Calculated properties

compound & space group & case & functional & result & experimental value \\
\hline
KIn(CO3)2 & Pbcn & - & r²SCAN & theoretical least direct gap 4.42 eV & - \\
ScRuSb & I4/mmm & - & GGA-PBEsol & formation energy -0.72 eV/atom & - \\
SrBiAs & P21/m & - & r2SCAN, from the optical spectrum & plasma energy of the free electrons 3.56 eV & - \\
LiBTe2 & I-42d & - & G0W0 with spin-orbit coupling & theoretical band gap 2.15 eV & - \\
Ta5Ge3 & I4/mcm & - & r²SCAN & magnetic moment 0.00 μB/atom & - \\
SrHf3P4 & R-3m & - & r²SCAN & volume 20.1 Å³/atom & - \\
double perovskite barium zinc tungstate & - & - & r²SCAN & volume 13.4 Å³/atom & volume 13.37 Å³/atom (diffraction) \\
RePS & Pmn21 & - & vdW-DF3-opt2 & formation energy -0.45 eV/atom & - \\
Li2ZnIn2 & R-3m & - & r²SCAN & share of sunlight that a flat surface absorbs 27 %; plasmonic quality −ε1/ε2 at 250 nm 2.61; reflectance at 250 nm 78 %; transmittance of daylight through a film 10 nm thick 16 %; contrast of the reflectance between polarisations at 250 nm 0 points & - \\
RbPN2 & Fd-3m & - & HSE & theoretical band gap 4.30 eV & - \\
cubic double perovskite barium magnesium rhenium oxide & - & - & r2SCAN, from the optical spectrum & plasma energy of the free electrons 1.44 eV & - \\
delafossite copper aluminum oxide & R-3m & - & r²SCAN & highest zone-centre line's slope with pressure 4.65 cm⁻¹ per GPa; highest zone-centre line's Grüneisen parameter 1.09; highest Raman-active line's slope with pressure 4.65 cm⁻¹ per GPa; least Grüneisen parameter of a zone-centre line above 50 cm⁻¹ -0.45; bulk modulus under hydrostatic pressure 181 GPa; highest vibration at Γ, without the longitudinal shift 773 cm⁻¹ & highest zone-centre phonon 767 cm⁻¹ (delafossite, powder, Raman spectroscopy) \\
Cu2H & P-3m1 & - & vdW-DF3-opt2 & formation energy 0.12 eV/atom & - \\
TlInGa2O6 & P-3m1 & temperature: 300 & Boltzmann equation in PET-OMAD, on a structure that the potential relaxed and DFT didn't & share of the lattice thermal conductivity that is tunnelling between modes at 300 K by the Boltzmann equation in a learned potential 3 %; share of the heat-carrying phonons' scattering that is by four-phonon collisions at 300 K by the Boltzmann equation in a learned potential 5 %; free path beyond which half of the heat is carried at 300 K by the Boltzmann equation in a learned potential 40.6 nm & - \\
NaGaGeP2 & R3m & temperature: 300 & Boltzmann equation in PET-MAD, on a structure that the potential relaxed and DFT didn't & mean lattice thermal conductivity at 300 K by the Boltzmann equation in a learned potential 5.95 W/(m K); lattice thermal conductivity in its best direction at 300 K by the Boltzmann equation in a learned potential 7.80 W/(m K); lattice thermal conductivity in its worst direction at 300 K by the Boltzmann equation in a learned potential 2.26 W/(m K); ratio of the best direction's lattice thermal conductivity to the worst's at 300 K by the Boltzmann equation in a learned potential 3.45; mean lattice thermal conductivity with one isotope of each element at 300 K by the Boltzmann equation in a learned potential 6.11 W/(m K); mean width of the phonons, as a share of their frequency, at 300 K by the Boltzmann equation in a learned potential 1.6 % & - \\
CsBrF & I4/mmm & - & r2SCAN+rVV10 with independent particles and HSE06's gap & electronic permittivity by independent particles 3.13; spread of the onset of absorption between polarisations 1.06 eV; limiting solar efficiency of a film 500 nm thick 0.0 % & - \\